Computed values

* CoF3 (space group P21/c): r2SCAN+U calculated least direct gap 2.69 eV
* orthorhombic KBe<sub>4</sub>AsSe<sub>3</sub> (space group Amm2, orthorhombic): rev-vdW-DF2 volume 21.4 Å³ per atom
* trigonal Ra<sub>2</sub>BaI<sub>6</sub> (space group P-3m1, trigonal): r2SCAN+rVV10 net magnetic moment 0.00 μB per atom
* trigonal BaZnS<sub>2</sub> (space group P3<sub>1</sub>21, trigonal): DD-RSH-CAM with spin-orbit coupling calculated excess of the least direct gap over the band gap by DD-RSH-CAM 0.00 eV
* tetragonal AgCuSe (space group P4/nmm, tetragonal): r2SCAN+rVV10 formation energy -0.10 eV per atom
* hexagonal NaSnAs (space group P6<sub>3</sub>mc, hexagonal): DFT (PBE) density 4.24 g/cm³, cohesive energy 2.74 eV/atom
* HfMnRh2 (space group P4/mmm): r2SCAN meta-GGA largest atomic moment 4.14 μB, magnetisation 0.00 T, size of the spin polarisation at Fermi level 0.0 %, lead of parallel spins over the best other order -9 meV per magnetic atom
* rhombohedral YAc<sub>2</sub>AlO<sub>6</sub> (space group R-3, rhombohedral): HSE06 hybrid DFT net magnetic moment 0.00 μB per atom
* triclinic LiMnVO<sub>5</sub> (space group P-1, triclinic): DFT (PBEsol) volume 12.0 Å³ per atom
* tetragonal Ba<sub>2</sub>LaCuTiO<sub>7</sub> (space group I4mm, tetragonal): r2SCAN meta-GGA calculated least direct gap 0.97 eV
* rhombohedral ThZrN<sub>2</sub> (space group R-3m, rhombohedral): r2SCAN meta-GGA formation energy -1.79 eV per atom
* Na4Fe3O8 (space group P212121): r2SCAN+U net magnetic moment 0.00 μB per atom
* monoclinic Sc<sub>2</sub>RuSi<sub>2</sub> (space group C2/m, monoclinic): r2SCAN meta-GGA shear modulus 76 GPa, Young's modulus 190 GPa
* hexagonal Ba<sub>3</sub>Ta<sub>3</sub>O<sub>6</sub>(BO<sub>3</sub>)<sub>2</sub> (space group P-62m, hexagonal): r2SCAN meta-GGA centre of the filled O p states -7.15 eV
* cubic Ag<sub>4</sub>ZrS<sub>4</sub> (space group P-43m, cubic): HSEsol volume 20.4 Å³ per atom
* tetragonal Y<sub>4</sub>MgH<sub>6</sub> (space group I4/mmm, tetragonal): r2SCAN meta-GGA density 3.97 g/cm³, energy above competing phases 7 meV/atom, cohesive energy 3.59 eV/atom, states at Fermi level 0.28 per eV per atom
* rhombohedral AuSiAs (space group R3m, rhombohedral): r2SCAN+rVV10 bulk modulus 76 GPa
* orthorhombic Ag<sub>3</sub>Co<sub>2</sub>F<sub>7</sub> (space group Imm2, orthorhombic): r2SCAN+U volume 13.1 Å³ per atom
* hexagonal SnSe (space group P6<sub>3</sub>mc, hexagonal): r2SCAN+rVV10 formation energy -0.40 eV per atom [measured: SnSe (Pnma): formation enthalpy -91 kJ/mol (298 K, thermochemical tables)]
* orthorhombic K<sub>4</sub>Nb<sub>3</sub>O<sub>8</sub>(OH)<sub>2</sub> (space group Amm2, orthorhombic): r2SCAN meta-GGA formation energy -2.40 eV per atom
* B1 SrTe: r2SCAN+rVV10 density 4.83 g/cm³, cohesive energy 4.26 eV/atom [measured: density 4.83 g/cm³ (rock-salt), cohesive energy 660 kJ/mol, or 3.42 eV per atom (heats of formation)]
* cubic BaSrAuSb (space group F-43m, cubic): DFT (PBE) density 6.76 g/cm³, energy above competing phases 10 meV/atom, cohesive energy 3.25 eV/atom
* tetragonal Rh<sub>2</sub>VGe (space group I4/mmm, tetragonal): DFT (PBE) formation energy -0.48 eV per atom
* NiMn2F6 (space group C2/c): r2SCAN+U density 4.48 g/cm³, energy above competing phases 30 meV/atom
* BaGeO2Te (space group Ima2): r2SCAN+rVV10 calculated band gap 1.47 eV
* tetragonal Li<sub>6</sub>RhBr<sub>8</sub> (space group I4/mmm, tetragonal): r2SCAN+rVV10 (remark: the magnetic order is undecided) net magnetic moment 0.07 μB per atom
* hexagonal LiDyS<sub>2</sub> (space group P6<sub>3</sub>mc, hexagonal): HSE06 hybrid DFT (remark: 4f levels left out) calculated least direct gap 3.59 eV
* tetragonal EuRhGe (space group I4<sub>1</sub>md, tetragonal): r2SCAN meta-GGA bulk modulus 87 GPa
* triclinic Mn<sub>2</sub>(SO<sub>4</sub>)<sub>3</sub> (space group P1, triclinic): r2SCAN+U density 3.03 g/cm³ [measured: Mn2(SO4)3 (phase not stated): density 3.24 g/cm³ (given as specific gravity)]
* monoclinic WAgF8 (space group P2_1, #4): r2SCAN+U formation energy -2.30 eV per atom
* hunchunite (Au<sub>2</sub>Pb): r2SCAN meta-GGA net magnetic moment 0.00 μB per atom
* tetragonal NbV<sub>2</sub>O<sub>6</sub> (space group P4<sub>2</sub>/mnm, tetragonal): r2SCAN meta-GGA formation energy -2.75 eV per atom